Compound	Symmetry	Case	measured	Functional	Remark	Calculated band gap [eV]
baddeleyite-type TaNO	-	(001)-oriented surface, slab thickness = 5.1 Å	bulk TaNO (P21/c): optical gap 2.4 eV (at an unstated temperature, by diffuse reflectance)	GLLB-SC	-	3.51
Ni3Te2	P21/m	(010) surface, 3.8 Å film	-	r²SCAN	-	0.00
Pb<sub>2</sub>HfTiO<sub>6</sub>	Amm2, #38	-	-	B3LYP	-	3.87
NaLiTaNbO<sub>6</sub>	R3, #146	-	-	HSE06	-	4.64
Ti<sub>3</sub>Mo<sub>4</sub>	C2/m, #12	(110)-oriented surface, slab thickness = 8.5 Å	-	GGA-PBE	-	0.00
In<sub>2</sub>GaAlSb<sub>3</sub>As	Cm, #8	-	-	GGA-PBE	-	0.00
B1 zinc oxide	-	(001)-oriented surface, slab thickness = 6.4 Å	bulk ZnO (P63mc): band gap 3.3 eV (298 K)	PBE0@PBE	-	3.23
In<sub>5</sub>AlAs<sub>4</sub>P<sub>2</sub>	Pmm2, #25	-	-	GW (G0W0 from PBE)	-	0.71
wurtzite ZnTe	P63mc	(10-10) surface, 15.1 Å film	ZnTe (P63mc): band gap 2.3 eV (nanostructure, micro-photoluminescence of single nanowires at room temperature)	PBE0@PBE	-	2.98
TiNiSi<sub>4</sub>	R-3m, #166	(11-20)-oriented surface, slab thickness = 5.5 Å	-	vdW-DF-cx	-	0.00
CuAl<sub>3</sub>	P-3m1, #164	(10-10)-oriented surface, slab thickness = 4.8 Å	-	GGA-PBE	-	0.00
zinc-blende CdTe	F-43m	(110) surface, 6.9 Å film	bulk CdTe (sphalerite, F-43m): band gap 1.5 eV (at Γ)	PBE0@PBE	-	2.94
Sc<sub>2</sub>FeCoRh<sub>2</sub>	C2/m, #12	-	-	LDA	-	0.00
CaCdCl<sub>4</sub>	C2/m, #12	-	-	HSE06@PBE	-	5.10
SrPd2As2	I4/mmm	(100) surface, 6.5 Å film	bulk SrPd2As2 (ThCr2Si2 type, collapsed tetragonal, I4/mmm): band gap 0 eV (a metal, no gap)	r²SCAN	-	0.00
iron oxychloride	Pmmn, #59	-	band gap 1.9 eV	r²SCAN	not the ground state	0.50
ordered Ta<sub>0.25</sub>Nb<sub>0.75</sub>N	Imm2, #44	(100)-oriented surface, slab thickness = 7.3 Å	-	LDA	-	0.00
As2Sb2SeTe5	Pm	sheet, 1 layer	-	PBE+D3(BJ)	-	0.67
B4N3P	Cm	(010) surface, 5.5 Å film	-	HSE06@PBE	doubtful: the cells may differ in a second way, such as a distortion that only some of them made, so their differences needn't come from the stated change	3.92
2H-tantalum disulfide	P6<sub>3</sub>/mmc, #194	-	-	PBE+D3(BJ)	-	0.00
ordered PbSe<sub>0.6</sub>Te<sub>0.4</sub>	C2/m, #12	-	-	GGA-PBE	-	0.56
LuCuS2	P3m1	-	-	HSEsol	-	2.23
Cd1 Hg3 S1 Se1 Te2	Cm	-	-	r²SCAN0	-	1.02
Zr3Cl2F4	-	sheet	-	LDA	-	1.26